Simulation summary

r²SCAN gives a (110)-oriented surface of CsPN2 [C2/c, monoclinic] a specific surface energy of 0.26 J/m^2. r²SCAN predicts that SrRuO3 (SRO) [P63/mmc, hexagonal] has a magnetic moment per atom of 0.00 μB/atom. As measured, SrRuO3 (orthorhombic perovskite, Pnma) has a saturation moment per atom of 0.32 μB (single crystal, magnetization). r²SCAN predicts that ZnOs2O6 [P42/mnm, tetragonal] has a shear modulus of 83 GPa and a Young's modulus of elasticity of 223 GPa. r²SCAN gives Hg2SiOF6 [Fd-3m, cubic] an average volume per atom of 12.1 Å³/atom. r2SCAN+rVV10 gives Au2(O2)F6 [C2, monoclinic] (remark: the magnetic order is undecided) a magnetic moment per atom of 0.00 μB/atom. r²SCAN gives CrPdGe [P-62m, hexagonal] a shear modulus of 54 GPa and a Young's modulus of elasticity of 144 GPa. r²SCAN predicts that La2Yb2Te5 [C2/m, monoclinic] has an E_f of -1.83 eV atom⁻¹. r²SCAN predicts that a (110)-oriented surface of Tl2Nb2O7 pyrochlore (remark: perhaps lowered by a distortion) has a specific surface energy of 0.73 J/m^2.